DFT results

At the PET-OMat-S+D3(BJ) (machine-learned potential) level, monoclinic Ca4TaSbN6 (C2) shows a volume per atom of 15.6 Å3/atom.
According to GGA-PBEsol, orthorhombic InAg2Sb (Pmmm) has a volume per atom of 22.2 Å3/atom.
According to PBEsol+D3(BJ), CsLiCdF6 (P312) has a volume per atom of 17.2 Å3/atom.
At the BEEF-vdW level, tetragonal TaAu3 (P4/mmm) shows a volume per atom of 18.2 Å3/atom.
At the PET-OMat-S (machine-learned potential) level, rhombohedral Ta2AlC (R3m) shows a volume per atom of 14.5 Å3/atom.
Experiment gives unstrained Sn (Fd-3m) a volume of 34.19 Å³/atom (diffraction). According to HSE, diamond cubic Sn (ε_biax = -1% in the (110) plane) has a volume per atom of 34.7 Å3/atom.
At the r²SCAN+rVV10 level, berndtite (SnS2) (P-3m1) (ε_biax = -1.6% in the (10-10) plane) shows a volume per atom of 22.5 Å3/atom.
Experiment gives unstrained Mg2V2O7 (P-1) a volume of 12.13 Å³/atom (diffraction). At the GGA-PBEsol level, triclinic Mg2V2O7 (ε_biax = -1% in the (010) plane) shows a volume per atom of 11.9 Å3/atom.
According to PET-OMat-S (machine-learned potential), tetragonal Ir4Pt (I4/m) has a volume per atom of 14.7 Å3/atom.
According to SCAN+rVV10, monoclinic HfTiSe4 (C2/c) has a volume per atom of 23.6 Å3/atom.
At the BLYP level, SrYNO (P4/mmm) shows a volume per atom of 16.7 Å3/atom.
At the r²SCAN level, tetragonal Zn2SbBr (P-4m2) shows a volume per atom of 28.3 Å3/atom.
At the r²SCAN level, orthorhombic MgCdSTe (Pmm2) shows a volume per atom of 28.8 Å3/atom.
At the r²SCAN level, tetragonal Sr5EuMg2Ag4 (I4/mmm) shows a volume per atom of 31.5 Å3/atom.
According to mBEEF, tetragonal W5NbAl2 (P-4m2) has a volume per atom of 15.2 Å3/atom.
At the r²SCAN level, monoclinic BeMg3SeS3 (Cm) shows a volume per atom of 21.3 Å3/atom.
According to r²SCAN+SOC, YScIn (P4/nmm) has a volume per atom of 27.0 Å3/atom.
As measured, SiO2 (P3121) at ambient pressure has a volume of 12.62 Å³/atom (diffraction). According to LDA, alpha-quartz SiO2 (at 3 GPa) has a volume per atom of 11.3 Å3/atom.
According to PET-OMAD-S (machine-learned potential), orthorhombic Sc2CuAl (Amm2) has a volume per atom of 18.5 Å3/atom.
Experiment gives unstrained CuSbS2 (Pnma) a volume of 20.69 Å³/atom (diffraction). According to GGA-PBEsol, chalcostibite CuSbS2 (Pnma) (ε_biax = -1.2% in the (100) plane) has a volume per atom of 19.7 Å3/atom.
According to HSE, orthorhombic NbGa (Cmcm) has a volume per atom of 16.4 Å3/atom.
At the GGA-PBEsol level, monoclinic Ba2Hf3S8 (C2/m) shows a volume per atom of 26.4 Å3/atom.
According to r²SCAN+SOC, orthorhombic TaNb2W2V (Cmmm) has a volume per atom of 16.5 Å3/atom.
At the HSE03 level, cubic Nb4Rh4Sn3Sb (P-43m) (ε_biax = -1% in the (111) plane) shows a volume per atom of 19.1 Å3/atom.
According to BEEF-vdW, 2H-NbS2 (P63/mmc) (-1.2% biaxial strain in the (0001) plane) has a volume per atom of 20.4 Å3/atom.
According to LDA, trigonal InAlBSb3 (P3m1) has a volume per atom of 26.3 Å3/atom.
As measured, InPO4 (Cmcm) has a volume of 11.75 Å³/atom (diffraction). According to GGA-PBEsol, InPO4 (I41/amd) has a volume per atom of 11.1 Å3/atom.
According to r²SCAN, monoclinic Ga3AlAsSb3 (Cm) has a volume per atom of 27.4 Å3/atom.
At the r²SCAN+D3(BJ) level, rhombohedral NaAuH2 (R-3m) shows a volume per atom of 13.9 Å3/atom.
At the HSE level, tetragonal Ta5NbN6 (I4/mmm) shows a volume per atom of 12.6 Å3/atom.
According to HISS+SOC, hexagonal ScPtZn (P-62m) has a volume per atom of 17.4 Å3/atom.
According to r²SCAN, trigonal Cd2Pb2SSe3 (P3m1) has a volume per atom of 32.4 Å3/atom.